Calculated properties

MEAM (force field) run on B2 PdCu (Pm-3m), at 8 GPa finished: volume = 12.2 Å3/atom [measured: PdCu (Pm-3m) at ambient pressure: volume 13.34 Å³/atom (diffraction)]
r2SCAN meta-GGA run on Al1 Ba1 Ge1 Sr1 (Amm2, orthorhombic) finished: volume = 33.6 Å3/atom
HISS+SOC run on B1 O4 P1 (F4̄3m, cubic) finished: calculated E_gap = 8.59 eV
SCAN run on Ir1 K1 Se2 (R3m, rhombohedral) (remark: doubtful: it includes the strain energy of another functional's geometry) finished: formation enthalpy = -0.72 eV/atom
HSE06 hybrid DFT run on Mo2 V1 (Cmcm, orthorhombic) finished: average DOS within approximately ±0.2 eV of the Fermi level = 0.446 states/eV per atom
DFT (PBEsol) run on Ga2 Hg1 Se2 (R3̄m, rhombohedral) finished: effective mass of electrons = 0.11 m_e
DFT (PBEsol) run on BaCaAuGa (R3m), on the lattice of BaCaIrGa (remark: doubtful) finished: mean magnitude of the group velocity on the Fermi surface = 3.226 10⁵ m/s
HSE06 hybrid DFT run on Au5 Nb1 (Cmmm, orthorhombic) finished: lowest optical phonon frequency at Γ (imaginary shown as negative) = 57.11 1/cm
PET-OMAD-S (machine-learned potential) run on Hg4 S3 Se3 Zn2 (P1, triclinic) finished: formation enthalpy = -0.38 eV/atom
r2SCAN meta-GGA run on Ag2 Ge1 S2 Se2 Sr1 (C2, monoclinic) finished: formation enthalpy = -0.85 eV/atom
r2SCAN meta-GGA run on GaPTe3Se (P1) finished: highest zone-center phonon frequency of the computed cell = 404.3 1/cm
HSE06 hybrid DFT run on Hg2 S5 Zn3 (R3m, rhombohedral), +1% strain applied along the [112̄0] axis finished: lowest optical phonon frequency at Γ (imaginary shown as negative) = 25.19 1/cm
r2SCAN meta-GGA run on Cu1 La1 Zn2 (R3m, rhombohedral) finished: volume = 20.2 Å3/atom
HSE06 hybrid DFT run on Nb5Ir (Cmmm) (remark: without LO-TO splitting) finished: highest-frequency Γ mode without LO–TO splitting = 258 1/cm
PBEsol+U run on Cd3 Hg1 S1 Te3 (P3m1, trigonal) finished: volume = 31.9 Å3/atom
r2SCAN meta-GGA run on Al6 Mo1 V1 (P4/mmm, tetragonal) finished: average DOS within approximately ±0.2 eV of the Fermi level = 0.450 states/eV per atom
PET-OMat-S (machine-learned potential) run on Cl1 I1 Mg4 N2 (R3̄m, rhombohedral) finished: C44 = 22.87 GPa, Poisson's ratio (Voigt–Reuss–Hill average) = 0.258, longitudinal wave speed c_L in a polycrystal = 5.978 km/s, polycrystalline shear wave velocity = 3.413 km/s, Debye temperature Θ_D from the average sound velocity = 447.4 K
TASK run on Au1 Cl2 Cs4 H1 (P2/m, monoclinic) (remark: doubtful) finished: hole conductivity effective mass (directional harmonic mean) = 9.068 m_e
optB88-vdW run on YTaAs (I4/mmm), +2.25% biaxial strain in the (001) plane finished: volume = 21.1 Å3/atom
r2SCAN meta-GGA run on geikielite (MgTiO3) (R-3) finished: lowest optical phonon frequency at Γ (imaginary shown as negative) = 226.9 1/cm, lattice thermal conductivity at 300 K, averaged over x, y and z = 12.45 W/m-K, κ_L perpendicular to c at 300 K = 12.76 W/m-K, c-axis component of the lattice thermal conductivity tensor at 300 K = 11.82 W/m-K, directionally averaged lattice thermal conductivity at 300 K without isotope scattering = 12.58 W/m-K [measured: thermal conductivity 6.7 W/(m K) (ceramic, 298 K, 1.7% porosity)]
DFT (PBEsol) run on PbZn3O4 (P-4m2) (remark: doubtful: the cell is unstable against strain in DFT) finished: C11 = 182.9 GPa, C12 = 73.63 GPa, C13 = 110.2 GPa, C33 = 134.5 GPa, C44 = -316.1 GPa
HSE06 hybrid DFT run on rock salt ZrC (remark: doubtful: it includes the strain energy of another functional's geometry) finished: formation enthalpy = -1.01 eV/atom [measured: formation enthalpy -44.1 kcal/mol (298 K)]
PBEsol+U run on BaCo2Ge2 (I4/mmm) finished: calculated E_gap = 0.00 eV
HSE12 run on CaMg2Au3 (P4/mmm) finished: bulk modulus B = 71 GPa